MACE-MPA-0 (machine-learned potential) predicts that Sc3Ni2Zn in P4/mmm has a mean atomic volume of 16.8 Å³ per atom.

GGA-PBEsol gives InSSc3 in Pm-3m, no. 221 an E_f of -0.99 eV per atom.

r²SCAN predicts that CdPtW in P4/nmm, no. 129 (biaxial ε∥ = +3%, (001) plane) (remark: without LO-TO splitting) has a highest-frequency Γ mode without LO–TO splitting of 202 cm⁻¹.

GGA-PBEsol predicts that C2Hf3N2Ti in Pmm2, no. 25 has a mean atomic volume of 11.4 Å³ per atom.

r²SCAN predicts that BaO6Ta2 in P-31m, no. 162 (biaxial ε∥ = -0.8%, (0001) plane) has a lowest Γ-point phonon frequency excluding acoustic modes (imaginary reported as negative) of 28.97 cm⁻¹, an average lattice thermal conductivity at room temperature of 3.778 W/(m K), a 300 K lattice thermal conductivity (LTC) transverse to the c axis of 4.558 W/(m K), a c-axis lattice thermal conductivity at room temperature of 2.218 W/(m K) and a direction-averaged lattice contribution to the thermal conductivity at room temperature with every element isotopically pure of 3.782 W/(m K).

r²SCAN50 gives F6TiZn in Fm-3m, no. 225 (+3% biaxial strain parallel to (001), zero out-of-plane strain) a calculated minimum direct energy gap of 10.88 eV.

GGA-PBEsol gives O4PbSr2 in Pbam, no. 55 a calculated minimum direct energy gap of 1.687 eV. As measured, it has a band gap of 1.75 eV (orthorhombic Pbam, powder, 300 K, UV-Vis diffuse reflectance).

optPBE-vdW gives MnPd2Pb in Fm-3m a calculated Eg of 0.00 eV.